Relaxed structures from a DFT study of Sr on Ga's site in GaSb (F-43m)

They can include metastable forms and reference structures, such as a clean host or a free molecule. Learned potentials proposed many of the starting structures, and made any amorphous part.

A periodic cell (Ga26Sb27Sr, charge +1), relaxed in r2SCAN+rVV10 with forces of up to 0.12 eV/Å left:
54
Lattice="9.157 0 -9.157 0 9.157 -9.157 9.157 9.157 0" pbc="T T T"
Sb 10.491 10.462 -17.001
Sb 13.652 13.631 -16.818
Sb 16.201 16.695 -16.215
Ga 12.153 9.284 -15.318
Ga 15.245 12.225 -15.254
Ga 9.049 6.169 -15.105
Sb 10.651 13.585 -13.869
Sb 10.683 7.713 -13.726
Sb 13.734 10.683 -13.744
Sb 16.806 13.627 -13.658
Sb 13.674 16.639 -13.682
Sb 7.643 10.801 -13.618
Ga 6.166 6.03 -12.153
Ga 12.184 6.166 -12.195
Ga 9.148 9.175 -12.17
Ga 15.303 9.279 -12.158
Ga 12.223 12.225 -12.235
Ga 18.284 12.114 -12.095
Sb 11.402 16.527 -11.411
Sb 10.69 4.571 -10.703
Sb 7.647 7.622 -10.671
Sb 13.716 7.705 -10.69
Sb 10.671 10.747 -10.683
Sb 13.86 13.579 -10.662
Sb 4.718 10.836 -10.621
Sb 7.714 13.965 -10.613
Sb 16.988 10.456 -10.506
Ga 3.266 6.119 -9.245
Ga 9.156 6.057 -9.168
Ga 6.161 9.171 -9.156
Ga 12.161 9.172 -9.161
Ga 15.399 12.065 -9.154
Ga 9.167 12.28 -9.161
Sr 9.219 16.913 -9.234
Ga 12.086 2.961 -9.137
Ga 15.108 6.16 -9.069
Sb 10.661 7.621 -7.659
Sb 13.6 10.808 -7.659
Sb 10.604 13.982 -7.718
Sb 7.618 4.569 -7.63
Sb 4.598 7.714 -7.626
Sb 7.65 10.752 -7.641
Ga 9.144 2.914 -6.25
Ga 2.99 3.293 -6.172
Ga 12.148 6.032 -6.175
Ga 9.164 9.167 -6.15
Ga 6.124 6.153 -6.125
Ga 5.857 0.37 -5.875
Sb 10.627 10.837 -4.714
Sb 4.573 4.688 -4.579
Sb 7.622 7.711 -4.597
Ga 9.239 6.117 -3.265
Ga 3.174 0.466 -3.167
Ga 6.166 3.285 -2.998

A periodic cell (Ga26Sb27Sr, atomic moments summing to 0.6 μB), relaxed in r2SCAN+rVV10 with forces of up to 0.15 eV/Å left:
54
Lattice="9.157 0 -9.157 0 9.157 -9.157 9.157 9.157 0" pbc="T T T"
Sb 10.513 10.504 -17.002
Sb 13.661 13.699 -16.792
Sb 16.423 16.774 -16.424
Ga 12.146 9.29 -15.312
Ga 15.239 12.253 -15.245
Ga 9.061 6.168 -15.146
Sb 10.654 13.614 -13.886
Sb 10.672 7.714 -13.731
Sb 13.727 10.698 -13.74
Sb 7.633 10.79 -13.678
Sb 16.777 13.702 -13.664
Sb 13.688 16.814 -13.702
Ga 6.109 6.114 -12.191
Ga 12.184 6.187 -12.187
Ga 9.136 9.201 -12.188
Ga 15.297 9.292 -12.151
Ga 12.22 12.248 -12.229
Ga 9.102 3.029 -12.113
Sb 11.476 16.166 -11.48
Sb 10.682 4.607 -10.686
Sb 7.627 7.657 -10.676
Sb 13.724 7.712 -10.675
Sb 10.671 10.746 -10.682
Sb 13.871 13.612 -10.658
Sb 4.621 10.796 -10.635
Sb 7.64 13.868 -10.612
Sb 16.985 10.515 -10.527
Sr 9.385 17.023 -9.421
Ga 6.242 2.941 -9.159
Ga 9.153 6.117 -9.161
Ga 6.11 9.183 -9.16
Ga 12.108 3.018 -9.11
Ga 3.213 6.03 -9.148
Ga 15.154 6.166 -9.073
Ga 12.181 9.203 -9.145
Ga 9.141 12.244 -9.146
Sb 7.625 4.6 -7.632
Sb 4.57 7.696 -7.621
Sb 10.665 7.661 -7.638
Sb 7.614 10.727 -7.619
Sb 13.663 10.795 -7.638
Sb 10.596 13.875 -7.643
Ga 9.157 2.939 -6.255
Ga 3.012 3.207 -6.114
Ga 12.186 6.113 -6.129
Ga 6.118 6.158 -6.112
Ga 9.16 9.189 -6.111
Ga 5.937 0.243 -5.947
Sb 4.565 4.683 -4.568
Sb 7.622 7.701 -4.567
Sb 10.629 10.806 -4.621
Ga 9.151 6.028 -3.224
Ga 3.058 0.261 -3.065
Ga 6.111 3.196 -3.022

A periodic cell (Ga26Sb27Sr, charge -1), relaxed in r2SCAN+rVV10 with forces of up to 0.21 eV/Å left:
54
Lattice="9.157 0 -9.157 0 9.157 -9.157 9.157 9.157 0" pbc="T T T"
Ga 12.134 12.154 -18.242
Ga 15.229 15.313 -18.154
Sb 10.518 10.443 -17.056
Sb 13.674 13.711 -16.768
Sb 16.725 16.842 -16.609
Ga 9.197 12.026 -15.426
Ga 12.148 9.273 -15.314
Ga 15.252 12.251 -15.219
Ga 12.215 15.265 -15.226
Ga 9.069 6.159 -15.118
Sb 10.667 13.562 -13.882
Sb 10.705 7.693 -13.706
Sb 7.652 10.741 -13.7
Sb 13.731 10.682 -13.733
Sb 13.729 16.886 -13.736
Sb 16.727 13.779 -13.641
Ga 9.141 15.079 -12.353
Ga 9.161 9.188 -12.175
Ga 12.237 12.22 -12.188
Ga 9.099 3.136 -12.144
Ga 6.032 6.149 -12.149
Ga 12.229 6.193 -12.143
Ga 15.31 9.312 -12.116
Sb 11.533 15.937 -11.506
Sb 7.633 7.652 -10.659
Sb 10.711 4.621 -10.647
Sb 13.784 7.703 -10.618
Sb 4.58 10.734 -10.647
Sb 10.689 10.717 -10.643
Sb 16.897 10.746 -10.551
Sb 13.776 13.685 -10.58
Sb 7.612 13.794 -10.593
Sr 9.314 17.289 -9.917
Ga 6.16 3.052 -9.1
Ga 9.169 6.131 -9.127
Ga 6.105 9.175 -9.141
Ga 12.225 9.204 -9.101
Ga 9.163 12.232 -9.11
Ga 3.063 6.073 -9.043
Sb 7.665 4.605 -7.576
Sb 4.578 7.671 -7.589
Sb 10.695 7.66 -7.594
Sb 7.619 10.709 -7.594
Sb 13.727 10.76 -7.576
Sb 10.592 13.81 -7.532
Ga 3.038 3.139 -6.057
Ga 6.129 6.145 -6.062
Ga 9.175 9.19 -6.071
Ga 6.079 0.09 -6.036
Sb 4.582 4.651 -4.529
Sb 7.649 7.688 -4.508
Sb 10.628 10.791 -4.545
Ga 3.015 0.113 -3.046
Ga 6.111 3.111 -3.017

A periodic cell (Ga26Sb27Sr, charge -1), relaxed in r2SCAN+rVV10 with forces of up to 0.27 eV/Å left:
54
Lattice="9.157 0 -9.157 0 9.157 -9.157 9.157 9.157 0" pbc="T T T"
Sb 10.544 10.582 -16.973
Sb 13.666 13.747 -16.766
Sb 16.675 16.855 -16.656
Ga 12.137 9.287 -15.303
Ga 9.041 6.168 -15.171
Ga 15.236 12.26 -15.239
Sb 10.631 13.617 -13.856
Sb 13.742 16.883 -13.76
Sb 10.659 7.705 -13.736
Sb 13.729 10.694 -13.739
Sb 7.61 10.763 -13.711
Sb 16.746 13.755 -13.664
Ga 12.185 6.203 -12.179
Ga 9.124 9.203 -12.198
Ga 12.208 12.219 -12.216
Ga 15.208 15.288 -12.187
Ga 9.089 3.085 -12.14
Ga 15.289 9.291 -12.14
Sb 11.55 15.911 -11.554
Sb 10.678 4.631 -10.677
Sb 7.609 7.66 -10.679
Sb 13.734 7.709 -10.652
Sb 10.657 10.726 -10.667
Sb 16.935 10.623 -10.555
Sb 4.559 10.76 -10.648
Sb 13.821 13.631 -10.627
Sb 7.584 13.816 -10.601
Sr 9.59 17.304 -9.699
Ga 6.083 9.187 -9.161
Ga 6.201 2.985 -9.136
Ga 12.138 3.063 -9.098
Ga 3.119 6.019 -9.095
Ga 9.142 6.136 -9.148
Ga 12.189 9.211 -9.126
Ga 9.133 12.241 -9.132
Ga 15.19 6.175 -9.038
Sb 7.613 4.624 -7.61
Sb 4.543 7.687 -7.62
Sb 10.666 7.667 -7.615
Sb 7.6 10.714 -7.611
Sb 13.699 10.769 -7.611
Sb 10.589 13.817 -7.575
Ga 9.141 2.958 -6.228
Ga 6.056 0.111 -6.066
Ga 3.018 3.143 -6.074
Ga 12.186 6.128 -6.077
Ga 6.092 6.165 -6.085
Ga 9.154 9.196 -6.084
Sb 4.553 4.665 -4.551
Sb 10.633 10.772 -4.556
Sb 7.622 7.692 -4.537
Ga 9.104 5.994 -3.155
Ga 3.039 0.105 -3.053
Ga 6.081 3.136 -3.024

A periodic cell (Ga63Sb64Sr, charge +1), relaxed in r2SCAN+rVV10:
128
Lattice="-12.2093 0 12.2093 0 12.2093 12.2093 -12.2093 12.2093 0" pbc="T T T"
Ga -6.027 6.015 0.023
Ga -9.168 6.227 3.042
Ga -6.157 3.119 3.077
Ga -12.276 9.174 3.175
Ga -3.27 0.238 3.268
Sb -4.593 4.614 4.59
Sb -7.626 7.698 4.589
Sb -10.683 10.732 4.592
Sb -13.732 13.819 4.646
Ga -0.024 6.015 6.025
Ga -6.141 0.043 6.14
Ga -9.154 3.137 6.06
Ga -6.11 6.149 6.109
Ga -15.255 9.154 6.135
Ga -9.179 9.188 6.121
Ga -12.232 12.22 6.13
Ga -6.104 12.201 6.105
Ga -9.159 15.255 6.1
Ga -3.078 3.12 6.155
Ga -12.206 6.056 6.169
Sb -7.631 4.617 7.63
Sb -10.687 7.632 7.64
Sb -4.591 7.698 7.625
Sb -7.648 10.708 7.646
Sb -10.699 13.757 7.643
Sb -13.743 10.688 7.656
Sb -16.797 13.752 7.651
Sb -13.753 16.842 7.678
Ga -9.031 0.314 9.032
Ga -6.059 3.138 9.153
Ga -15.261 6.095 9.175
Ga -9.174 6.106 9.174
Ga -3.044 6.227 9.168
Ga -18.293 9.14 9.18
Ga -12.212 9.152 9.17
Ga -6.124 9.188 9.176
Ga -15.268 12.223 9.17
Ga -9.173 12.236 9.171
Ga -12.222 15.287 9.169
Ga -6.102 15.255 9.158
Sb -10.69 4.553 10.689
Sb -13.734 7.622 10.692
Sb -7.641 7.632 10.687
Sb -16.78 10.683 10.69
Sb -10.686 10.687 10.685
Sb -4.596 10.732 10.681
Sb -13.733 13.745 10.69
Sb -19.771 13.846 10.727
Sb -7.645 13.758 10.697
Sb -10.695 16.815 10.693
Sb -16.744 16.859 10.687
Sb -13.702 19.964 10.721
Sr -12.125 23.158 12.123
Ga -12.216 6.077 12.213
Ga -6.17 6.057 12.206
Ga -21.199 9.129 12.165
Ga -15.254 9.15 12.213
Ga -9.171 9.152 12.212
Ga -18.296 12.218 12.206
Ga -12.212 12.208 12.212
Ga -6.134 12.221 12.229
Ga -15.25 15.291 12.202
Ga -9.172 15.287 12.22
Ga -12.21 18.36 12.209
Ga -3.178 9.173 12.271
Ga -21.455 15.21 12.275
Sb -23.013 13.554 13.609
Sb -13.741 4.548 13.739
Sb -16.785 7.625 13.736
Sb -10.694 7.619 13.732
Sb -13.739 10.686 13.739
Sb -7.656 10.687 13.742
Sb -10.69 13.745 13.734
Sb -16.779 13.763 13.726
Sb -4.648 13.818 13.729
Sb -19.886 16.749 13.746
Sb -13.73 16.82 13.73
Sb -16.862 19.772 13.749
Sb -10.724 19.965 13.702
Sb -19.835 10.734 13.754
Sb -7.679 16.84 13.751
Sb -14.265 22.715 14.26
Ga -18.299 9.183 15.246
Ga -15.249 12.241 15.25
Ga -21.402 12.301 15.242
Ga -24.38 15.178 15.17
Ga -15.254 6.103 15.254
Ga -9.175 6.095 15.26
Ga -12.213 9.149 15.254
Ga -6.136 9.153 15.254
Ga -9.17 12.222 15.267
Ga -18.322 15.262 15.265
Ga -12.201 15.291 15.25
Ga -15.272 18.311 15.272
Sb -22.899 16.716 16.732
Sb -10.685 16.859 16.744
Sb -13.737 7.625 16.784
Sb -16.773 10.707 16.771
Sb -10.691 10.684 16.779
Sb -19.831 13.732 16.799
Sb -13.725 13.764 16.778
Sb -7.652 13.751 16.797
Sb -16.793 16.781 16.793
Sb -19.851 19.825 16.787
Sb -13.75 19.772 16.861
Sb -16.873 22.86 16.871
Ga -9.181 9.14 18.291
Ga -15.248 9.183 18.298
Ga -12.206 12.219 18.294
Ga -15.265 15.262 18.321
Ga -18.317 18.31 18.317
Sb -22.894 19.727 19.742
Sb -13.754 10.734 19.834
Sb -16.799 13.733 19.832
Sb -10.727 13.845 19.771
Sb -19.839 16.776 19.837
Sb -16.787 19.826 19.85
Sb -13.746 16.749 19.885
Sb -19.856 22.853 19.855
Ga -12.164 9.129 21.197
Ga -15.243 12.299 21.402
Ga -21.359 18.303 21.359
Ga -12.276 15.209 21.453
Sb -22.203 22.516 22.204
Sb -16.734 16.717 22.898
Sb -19.743 19.728 22.894
Sb -13.612 13.554 23.012
Ga -15.173 15.179 24.379

A periodic cell (Ga63Sb64Sr, atomic moments summing to 0.5 μB), relaxed in r2SCAN+rVV10:
128
Lattice="-12.2093 0 12.2093 0 12.2093 12.2093 -12.2093 12.2093 0" pbc="T T T"
Ga -6.037 6.036 0.002
Ga -9.157 6.164 3.048
Ga -6.133 3.087 3.06
Ga -3.181 0.186 3.181
Ga -12.216 9.105 3.178
Sb -4.577 4.591 4.578
Sb -7.624 7.661 4.584
Sb -10.665 10.717 4.58
Sb -13.707 13.801 4.612
Ga -12.211 18.243 6.037
Ga -6.108 0.016 6.108
Ga -9.149 3.089 6.075
Ga -3.06 3.086 6.133
Ga -6.104 6.114 6.104
Ga -15.256 9.163 6.106
Ga -9.17 9.166 6.112
Ga -12.219 12.209 6.111
Ga -6.101 12.19 6.107
Ga -12.206 6.033 6.174
Sb -7.629 4.591 7.631
Sb -10.687 7.623 7.636
Sb -4.584 7.66 7.624
Sb -13.736 10.683 7.639
Sb -7.638 10.684 7.639
Sb -16.787 13.74 7.633
Sb -10.687 13.738 7.632
Sb -13.737 16.814 7.651
Ga -9.021 0.186 9.022
Ga -6.074 3.089 9.151
Ga -15.261 6.112 9.156
Ga -9.165 6.103 9.166
Ga -3.048 6.163 9.159
Ga -18.312 9.163 9.164
Ga -12.209 9.155 9.161
Ga -6.111 9.165 9.171
Ga -15.262 12.215 9.157
Ga -9.163 12.217 9.162
Ga -12.213 15.268 9.159
Sb -10.685 4.56 10.686
Sb -13.732 7.63 10.686
Sb -7.635 7.623 10.688
Sb -16.779 10.684 10.683
Sb -10.684 10.684 10.684
Sb -4.579 10.716 10.666
Sb -13.735 13.738 10.683
Sb -7.633 13.739 10.687
Sb -19.804 13.801 10.708
Sb -16.764 16.818 10.681
Sb -10.683 16.792 10.683
Sb -13.707 19.897 10.701
Ga -6.176 6.03 12.207
Ga -12.21 6.092 12.209
Ga -21.24 9.114 12.191
Ga -3.178 9.102 12.216
Ga -15.257 9.155 12.21
Ga -9.161 9.155 12.209
Ga -18.308 12.209 12.199
Ga -12.21 12.21 12.209
Ga -6.111 12.209 12.219
Ga -15.259 15.269 12.205
Ga -9.159 15.268 12.214
Ga -12.208 18.318 12.21
Sr -12.235 23.256 12.228
Ga -21.442 15.206 12.259
Sb -22.992 13.595 13.639
Sb -13.732 4.561 13.733
Sb -16.783 7.625 13.731
Sb -10.686 7.629 13.731
Sb -13.733 10.684 13.734
Sb -7.638 10.684 13.735
Sb -16.786 13.738 13.729
Sb -10.683 13.737 13.734
Sb -4.612 13.801 13.707
Sb -19.889 16.735 13.748
Sb -13.733 16.792 13.734
Sb -7.65 16.816 13.736
Sb -16.871 19.753 13.733
Sb -10.7 19.898 13.709
Sb -19.837 10.716 13.752
Sb -14.336 22.477 14.335
Ga -18.306 9.167 15.249
Ga -21.384 12.295 15.242
Ga -24.365 15.211 15.188
Ga -15.251 6.105 15.253
Ga -9.157 6.109 15.261
Ga -12.209 9.155 15.257
Ga -6.106 9.162 15.256
Ga -15.255 12.219 15.255
Ga -9.156 12.215 15.263
Ga -18.314 15.256 15.267
Ga -12.203 15.269 15.26
Ga -15.264 18.311 15.265
Sb -22.878 16.741 16.742
Sb -13.73 7.625 16.784
Sb -16.777 10.685 16.778
Sb -10.683 10.684 16.78
Sb -19.822 13.729 16.805
Sb -13.729 13.739 16.785
Sb -7.632 13.739 16.788
Sb -16.79 16.787 16.79
Sb -10.679 16.819 16.765
Sb -19.84 19.846 16.788
Sb -16.827 22.902 16.827
Sb -13.732 19.755 16.87
Ga -15.248 9.167 18.307
Ga -9.164 9.161 18.311
Ga -12.199 12.21 18.308
Ga -21.359 15.257 18.313
Ga -15.266 15.258 18.314
Ga -18.313 18.32 18.314
Sb -13.75 10.715 19.838
Sb -16.8 13.732 19.827
Sb -10.707 13.801 19.805
Sb -19.837 16.788 19.838
Sb -22.894 19.756 19.759
Sb -16.788 19.85 19.84
Sb -19.806 22.897 19.804
Sb -13.747 16.739 19.888
Ga -12.189 9.114 21.24
Ga -15.239 12.295 21.387
Ga -12.258 15.21 21.44
Ga -18.313 15.258 21.362
Ga -21.362 18.313 21.364
Sb -22.33 22.53 22.332
Sb -16.741 16.743 22.879
Sb -19.759 19.757 22.894
Sb -13.638 13.601 22.991
Ga -15.189 15.214 24.366

A periodic cell (Ga26Sb27Sr, charge -1), relaxed in r2SCAN+rVV10 with forces of up to 0.25 eV/Å left:
54
Lattice="9.157 0 -9.157 0 9.157 -9.157 9.157 9.157 0" pbc="T T T"
Sr 17.844 17.35 -17.763
Sb 10.558 10.625 -16.908
Sb 13.64 13.632 -16.846
Sb 15.914 15.908 -15.91
Ga 12.196 9.287 -15.319
Ga 15.26 12.222 -15.26
Ga 12.253 15.284 -15.28
Sb 10.697 7.692 -13.773
Sb 7.679 10.762 -13.759
Sb 10.721 13.76 -13.786
Sb 13.747 10.699 -13.727
Sb 13.707 16.881 -13.705
Sb 16.84 13.627 -13.631
Ga 6.124 6.128 -12.246
Ga 12.226 6.16 -12.224
Ga 9.156 9.188 -12.227
Ga 15.334 9.289 -12.16
Ga 12.238 12.258 -12.223
Ga 9.168 2.966 -12.1
Sb 10.798 16.84 -10.759
Sb 10.698 4.621 -10.706
Sb 7.639 7.659 -10.699
Sb 13.768 7.69 -10.69
Sb 10.706 10.711 -10.704
Sb 4.61 10.752 -10.707
Sb 13.812 13.745 -10.704
Sb 7.712 13.807 -10.726
Sb 16.923 10.603 -10.505
Ga 3.146 6.156 -9.253
Ga 6.177 3.066 -9.206
Ga 9.167 6.131 -9.165
Ga 6.118 9.199 -9.181
Ga 9.177 12.234 -9.172
Ga 12.222 9.184 -9.149
Sb 13.75 10.758 -7.668
Sb 10.735 13.804 -7.71
Sb 7.644 4.622 -7.626
Sb 4.589 7.695 -7.643
Sb 10.695 7.657 -7.632
Sb 7.65 10.716 -7.643
Ga 9.243 3.08 -6.162
Ga 6.101 0.098 -6.097
Ga 3.074 3.127 -6.124
Ga 6.142 6.189 -6.117
Ga 9.182 9.195 -6.105
Ga 0.059 6.007 -6.017
Sb 4.603 4.653 -4.6
Sb 7.658 7.697 -4.558
Sb 10.7 10.752 -4.596
Ga 3.07 0.09 -3.07
Ga 6.137 3.128 -3.077
Ga 9.275 6.168 -3.107
Ga 6.031 6.022 -0.058
Ga 2.963 2.985 -0.027

A periodic cell (Ga63Sb64Sr, charge -1), relaxed in r2SCAN+rVV10:
128
Lattice="-12.2093 0 12.2093 0 12.2093 12.2093 -12.2093 12.2093 0" pbc="T T T"
Ga -6.079 6.084 0.007
Ga -9.154 6.124 3.047
Ga -3.102 0.067 3.114
Ga -6.098 3.051 3.058
Ga -12.167 9.052 3.153
Sb -4.572 4.586 4.577
Sb -7.624 7.642 4.576
Sb -10.659 10.71 4.561
Sb -13.701 13.772 4.572
Ga -9.156 3.062 6.098
Ga -3.051 3.053 6.103
Ga -6.101 6.111 6.107
Ga -9.164 9.16 6.1
Ga -12.215 12.203 6.099
Ga -6.102 12.195 6.113
Ga -12.208 18.299 6.093
Ga -6.154 0.01 6.16
Ga -12.202 5.998 6.208
Sb -7.627 4.583 7.631
Sb -10.681 7.621 7.633
Sb -4.571 7.643 7.63
Sb -13.736 10.678 7.632
Sb -7.635 10.674 7.639
Sb -16.79 13.739 7.633
Sb -10.681 13.731 7.624
Sb -13.736 16.788 7.633
Ga -9.097 0.017 9.103
Ga -15.255 6.095 9.162
Ga -9.158 6.107 9.16
Ga -3.041 6.125 9.162
Ga -18.294 9.14 9.154
Ga -12.207 9.154 9.156
Ga -6.096 9.16 9.171
Ga -15.261 12.21 9.153
Ga -9.155 12.213 9.16
Ga -18.301 15.272 9.158
Ga -12.202 15.262 9.155
Sb -10.679 4.573 10.685
Sb -13.731 7.628 10.684
Sb -7.631 7.62 10.684
Sb -16.786 10.683 10.681
Sb -10.679 10.68 10.684
Sb -4.557 10.707 10.666
Sb -19.831 13.746 10.679
Sb -13.732 13.736 10.682
Sb -7.62 13.73 10.687
Sb -16.784 16.795 10.681
Sb -10.679 16.795 10.682
Sb -13.685 19.87 10.652
Ga -12.209 6.096 12.213
Ga -3.134 9.063 12.172
Ga -15.26 9.155 12.205
Ga -9.152 9.153 12.212
Ga -18.316 12.21 12.208
Ga -12.208 12.207 12.212
Ga -6.093 12.203 12.222
Ga -21.415 15.209 12.221
Ga -15.26 15.265 12.208
Ga -9.151 15.262 12.206
Ga -18.406 18.217 12.207
Ga -12.207 18.323 12.213
Sr -12.663 23.589 12.737
Sb -13.732 4.569 13.738
Sb -16.785 7.634 13.739
Sb -10.679 7.625 13.736
Sb -19.855 10.694 13.727
Sb -13.734 10.677 13.738
Sb -7.628 10.677 13.74
Sb -22.952 13.693 13.686
Sb -16.787 13.736 13.735
Sb -10.677 13.736 13.735
Sb -4.564 13.768 13.712
Sb -19.895 16.717 13.745
Sb -13.732 16.788 13.737
Sb -7.627 16.786 13.74
Sb -16.882 19.73 13.697
Sb -10.646 19.87 13.692
Sb -14.589 22.047 14.598
Ga -18.318 9.176 15.247
Ga -21.371 12.289 15.228
Ga -24.349 15.268 15.236
Ga -15.249 6.108 15.255
Ga -12.2 9.155 15.264
Ga -15.258 12.213 15.262
Ga -9.15 12.209 15.266
Ga -18.316 15.249 15.273
Ga -12.205 15.263 15.265
Ga -21.36 18.309 15.263
Ga -15.266 18.312 15.27
Ga -18.291 21.364 15.264
Sb -13.732 7.633 16.791
Sb -16.782 10.681 16.786
Sb -10.676 10.68 16.792
Sb -19.825 13.723 16.806
Sb -13.732 13.734 16.791
Sb -7.63 13.738 16.797
Sb -22.883 16.792 16.792
Sb -16.785 16.778 16.79
Sb -10.677 16.795 16.787
Sb -19.824 19.835 16.777
Sb -13.695 19.722 16.896
Sb -16.851 22.941 16.861
Ga -15.242 9.177 18.323
Ga -12.202 12.208 18.321
Ga -15.267 15.249 18.322
Ga -21.357 15.26 18.311
Ga -18.31 18.308 18.315
Ga -21.355 21.351 18.303
Ga -15.259 21.361 18.302
Sb -16.794 13.721 19.837
Sb -10.676 13.745 19.838
Sb -19.832 16.777 19.84
Sb -22.877 19.804 19.806
Sb -16.77 19.829 19.834
Sb -19.834 22.864 19.843
Sb -13.72 10.692 19.862
Sb -13.738 16.705 19.912
Ga -24.315 21.385 21.329
Ga -15.219 12.283 21.384
Ga -12.219 15.194 21.438
Ga -18.304 15.257 21.367
Ga -21.351 18.31 21.36
Sb -22.785 22.917 22.791
Sb -16.78 16.783 22.893
Sb -19.793 19.8 22.887
Sb -13.669 13.661 22.981
Ga -21.318 21.384 24.32
Ga -15.221 15.254 24.359

A periodic cell (Ga63Sb64Sr, charge -1), relaxed in r2SCAN+rVV10:
128
Lattice="-12.2093 0 12.2093 0 12.2093 12.2093 -12.2093 12.2093 0" pbc="T T T"
Ga -9.108 9.08 0.061
Ga -6.108 9.141 3.036
Ga -3.047 6.101 3.054
Sb -4.58 4.577 4.581
Sb -7.635 7.631 4.578
Sb -10.694 10.673 4.563
Sb -13.74 13.733 4.575
Ga -12.215 18.197 5.997
Ga -6.108 6.102 6.105
Ga -9.171 9.161 6.099
Ga -3.045 9.155 6.119
Ga -12.214 12.196 6.095
Ga -6.118 12.18 6.077
Ga -9.163 15.242 6.09
Ga -15.259 15.262 6.111
Sb -7.635 4.576 7.634
Sb -10.687 7.621 7.624
Sb -4.582 7.633 7.636
Sb -13.742 10.674 7.626
Sb -7.633 10.673 7.631
Sb -16.787 13.726 7.62
Sb -10.692 13.727 7.626
Sb -13.737 16.787 7.63
Ga -0.037 9.033 9.041
Ga -9.114 0.062 9.093
Ga -6.113 15.241 9.133
Ga -9.169 6.099 9.165
Ga -3.049 6.117 9.164
Ga -12.218 9.145 9.152
Ga -6.096 9.17 9.174
Ga -15.27 12.199 9.154
Ga -9.162 12.205 9.153
Ga -18.319 15.247 9.152
Ga -12.214 15.256 9.156
Ga -9.154 18.309 9.155
Sb -10.687 4.56 10.68
Sb -13.743 7.619 10.679
Sb -7.63 7.625 10.681
Sb -16.795 10.665 10.674
Sb -10.687 10.672 10.679
Sb -4.558 10.686 10.699
Sb -13.742 13.728 10.682
Sb -7.634 13.73 10.68
Sb -19.856 13.755 10.703
Sb -16.785 16.775 10.672
Sb -10.687 16.782 10.682
Sb -13.765 19.864 10.727
Ga -12.214 6.088 12.202
Ga -15.27 9.143 12.207
Ga -9.162 9.146 12.211
Ga -18.333 12.184 12.193
Ga -12.213 12.201 12.207
Ga -6.104 12.204 12.21
Ga -15.272 15.249 12.214
Ga -9.159 15.258 12.21
Ga -3.064 15.253 12.211
Ga -6.042 18.226 12.208
Ga -18.34 18.273 12.198
Ga -12.212 18.313 12.209
Ga -21.423 15.227 12.269
Ga -15.298 21.379 12.318
Sb -22.976 13.599 13.609
Sb -13.739 4.564 13.735
Sb -16.787 7.604 13.729
Sb -10.691 7.618 13.734
Sb -13.741 10.673 13.733
Sb -7.634 10.676 13.735
Sb -16.807 13.715 13.726
Sb -10.686 13.729 13.735
Sb -4.592 13.734 13.749
Sb -19.859 16.764 13.725
Sb -13.742 16.782 13.734
Sb -7.636 16.786 13.74
Sb -16.834 19.785 13.735
Sb -19.858 10.695 13.762
Sb -10.738 19.853 13.777
Sb -13.807 22.899 13.842
Ga -21.422 12.262 15.237
Ga -24.404 15.155 15.163
Ga -12.213 9.149 15.263
Ga -15.268 12.205 15.255
Ga -9.158 12.204 15.266
Ga -3.1 12.207 15.307
Ga -18.337 15.241 15.255
Ga -12.217 15.253 15.261
Ga -6.12 15.263 15.269
Ga -21.379 18.287 15.254
Ga -15.282 18.293 15.268
Ga -9.168 18.321 15.259
Ga -18.337 21.335 15.257
Ga -12.307 21.358 15.318
Sb -22.903 16.687 16.702
Sb -13.736 7.619 16.79
Sb -16.781 10.658 16.775
Sb -10.686 10.675 16.789
Sb -19.852 13.708 16.781
Sb -13.741 13.725 16.79
Sb -7.632 13.732 16.791
Sb -16.807 16.761 16.78
Sb -10.681 16.776 16.782
Sb -19.864 19.818 16.789
Sb -13.762 19.789 16.828
Sb -16.795 22.854 16.776
Ga -12.209 12.201 18.321
Ga -6.053 12.205 18.256
Ga -15.278 15.249 18.311
Ga -9.166 15.252 18.323
Ga -18.322 18.298 18.309
Ga -12.21 18.289 18.317
Ga -15.28 21.345 18.328
Ga -21.368 21.358 18.323
Sb -22.924 19.71 19.723
Sb -16.819 13.711 19.805
Sb -19.856 16.772 19.831
Sb -13.756 16.796 19.819
Sb -19.78 22.935 19.768
Sb -13.76 10.712 19.867
Sb -10.733 13.77 19.856
Sb -16.816 19.832 19.851
Ga -15.277 12.295 21.399
Ga -12.296 15.288 21.386
Ga -15.276 18.306 21.359
Ga -18.352 21.355 21.372
Sb -22.054 22.055 22.055
Sb -13.747 13.769 22.93
Sb -16.77 16.737 22.87
Sb -19.776 19.745 22.946
Sr -24.105 23.629 23.744

A periodic cell (Ga26Sb27Sr, charge -1), relaxed in r2SCAN+rVV10 with forces of up to 0.16 eV/Å left:
54
Lattice="9.157 0 -9.157 0 9.157 -9.157 9.157 9.157 0" pbc="T T T"
Ga 12.037 12.036 -18.266
Ga 15.201 15.203 -18.02
Sb 10.292 10.364 -17.163
Sb 13.598 13.598 -16.777
Sb 16.811 16.798 -16.513
Ga 12.017 9.255 -15.442
Ga 9.187 12.039 -15.424
Ga 15.24 12.203 -15.237
Ga 12.201 15.229 -15.246
Ga 9.171 6.061 -15.134
Ga 6.096 9.16 -15.131
Sb 10.668 13.6 -13.855
Sb 13.611 10.669 -13.841
Sb 10.718 7.67 -13.713
Sb 7.654 10.732 -13.687
Sb 16.784 13.699 -13.695
Sb 13.736 16.754 -13.719
Ga 9.408 15.199 -12.259
Ga 9.2 3.139 -12.168
Ga 6.124 6.095 -12.174
Ga 12.267 6.193 -12.152
Ga 3.159 9.158 -12.211
Ga 9.176 9.169 -12.182
Ga 15.241 9.473 -12.209
Ga 12.214 12.211 -12.216
Ga 6.147 12.27 -12.145
Sb 7.647 7.641 -10.656
Sb 13.748 13.712 -10.671
Sb 10.913 16.804 -10.662
Sb 10.75 4.638 -10.644
Sb 13.792 7.696 -10.602
Sb 4.607 10.726 -10.647
Sb 10.706 10.699 -10.644
Sb 16.898 10.896 -10.554
Sb 7.684 13.773 -10.605
Ga 6.12 3.142 -9.105
Ga 3.136 6.076 -9.134
Ga 9.18 6.122 -9.119
Ga 6.119 9.167 -9.13
Ga 12.246 9.207 -9.083
Ga 9.205 12.224 -9.09
Sb 7.648 4.638 -7.555
Sb 4.578 7.671 -7.591
Sb 10.702 7.662 -7.588
Sb 7.65 10.696 -7.592
Sb 13.798 10.718 -7.563
Sb 10.721 13.774 -7.572
Ga 3.095 3.08 -6.05
Ga 6.129 6.185 -6.039
Ga 9.203 9.203 -6.043
Sb 4.615 4.637 -4.519
Sb 7.674 7.691 -4.508
Sb 10.733 10.721 -4.507
Sr 7.961 7.909 -1.18
